Computed values

Calculations on SSeSr (Cc, no. 9) (constrained to the BaSeS lattice) with DFT-LDA yield a lowest optical phonon at the zone centre (negative if imaginary) of 51.86 cm⁻¹.
With SevenNet-0 (machine-learned potential), we obtain for AlAs<sub>3</sub>GaIn (P3m1, no. 156) a volume of 25.6 Å³ per atom.
With HSEsol, we obtain for orthorhombic BaCaO₆Ti₂ (No. 63) a theoretical band gap of 3.27 eV.
With PET-OMat-S (machine-learned potential), we obtain for N<sub>2</sub>NbRu (P2/m, no. 10) a bulk modulus of 258 GPa.
In experiments on unstrained CdSe (α, P63mc), the band gap is 1.74 eV (298 K). With LDA (VWN), we obtain for wurtzite CdSe (P63mc) (-2.4% biaxial strain in the (0001) plane) a theoretical smallest direct gap of 0.227 eV.
Calculations on CeO (Fm-3m) with DFT (PBE) yield a mean Fermi velocity of 1.734 10⁵ m/s.
Calculations on Ba<sub>3</sub>O<sub>9</sub>Sn<sub>2</sub>Zr (P-3m1, no. 164) with SevenNet-0+D3(BJ) (machine-learned potential) yield a formation energy of -2.71 eV per atom.
Calculations on PtReS<sub>2</sub>Te<sub>2</sub> (Imm2, no. 44) (+2% (100) biaxial strain) with PET-OMat-S (machine-learned potential) yield a volume of 25.1 Å³ per atom.
With MACE-MPA-0 (machine-learned potential), we obtain for GeNi<sub>2</sub>Pd<sub>2</sub>Si<sub>3</sub> (Pm, no. 6) a lowest optical phonon at the zone centre (negative if imaginary) of 102.9 cm⁻¹.
Calculations on vacancy-ordered double perovskite Cl<sub>6</sub>Cs<sub>2</sub>Hf (+3% (110) biaxial strain) with DFT (PBEsol) (remark: doubtful) yield a mean electron effective mass of 1.94 electron masses.
Calculations on Al2TeSe (P-6m2) with r2SCAN+D3(BJ) yield a hole mass (harmonic mean over directions) of 0.441 m_e.
With MACE-MPA-0 (machine-learned potential), we obtain for Fe<sub>3</sub>Mn (R-3m, no. 166) a bulk modulus of 128 GPa.
Experimentally, Sn3N4 (Fd-3m) has a band gap of 1.6 eV (powder, soft X-ray absorption and emission spectroscopy). Calculations on Sn3N4 (P31c) with DFT-LDA yield a theoretical band gap of 0.37 eV.
With DFT-LDA, we obtain for a sheet of BrNZr (in-plane ε<sub>xx</sub> = ε<sub>yy</sub> = -2%) a mean electron effective mass of 0.56 electron masses.
With RPBE, we obtain for GeP<sub>4</sub>Si<sub>2</sub>Sn (I-4, no. 82) a density of states within about 0.2 eV of the Fermi level of 0.308 states/eV per atom.
Experimentally, unstrained ZnGeN2 (Pna21) has a band gap of 3.4 eV (photoluminescence). With DFT (PBE), we obtain for orthorhombic ZnGeN2 (Pna21) (+1% biaxial strain in the (001) plane) a theoretical band gap of 1.63 eV.
Calculations on monoclinic AlNbO4 (C2/m) (on the lattice of GaNbO4) with DFT (PBE) yield a theoretical smallest direct gap of 3.789 eV.
Calculations on SiTi (Cmmm, no. 65) with DFT (PBE) yield a longest distance from Ti to its first shell of neighbours of 2.843 Å.
Experiment gives F4Ti (Pnma) a density of 2.798 g/cm³ (293.7 K). Calculations on F<sub>4</sub>Ti (I4/mmm, no. 139) with PBE+D3(BJ) yield a density of 3.177 g/cm³, a mean distance to the nearest neighbour of 1.854 Å, a lattice constant a of 3.913 Å and a mean distance from the Ti site to its 6 nearest neighbours of 1.900 Å.
Calculations on CoNi<sub>3</sub>Si<sub>4</sub> (Pm, no. 6) ((010)-plane biaxial strain: +3%, cell clamped out of plane) with GFN1-xTB (tight binding) (remark: doubtful: it relaxed to a cell whose proportions differ from the given one's by over 8%) yield an energy relative to the unstrained cell of 18.31 meV/atom and a mean in-plane stress, positive in tension of 6.737 GPa.
With DFT (r2SCAN), we obtain for CHf<sub>6</sub>N<sub>5</sub> (P-3m1, no. 164) (uniaxially strained by +1% along [1-100]) a lattice constant a of 3.231 Å, a lattice constant c of 15.63 Å, a density of 13.63 g/cm³, a mean distance to the nearest neighbour of 2.257 Å, a shortest distance from Hf to its first shell of neighbours of 2.249 Å and a longest distance from Hf to its first shell of neighbours of 2.324 Å.
Calculations on NbRu<sub>2</sub>Ti (Fm-3m, no. 225) with DFT (r2SCAN) (remark: doubtful) yield a density of states within about 0.2 eV of the Fermi level of 0.780 states/eV per atom.
Calculations on FeO<sub>4</sub>Ta (F222, no. 22) (uniaxially strained by +1.6% along [100]) with DFT (PBEsol) yield a lattice constant a of 5.472 Å, a lattice constant b of 5.474 Å, a lattice constant c of 9.820 Å, a density of 6.794 g/cm³, a mean distance to the nearest neighbour of 1.969 Å and a shortest distance from Fe to its first shell of neighbours of 1.974 Å.
Calculations on cubic antiperovskite INa<sub>3</sub>O (+2.4% (001) biaxial strain) with SevenNet-0 (machine-learned potential) yield an energy relative to the unstrained cell of 4.666 meV/atom and a mean in-plane stress, positive in tension of 1.393 GPa.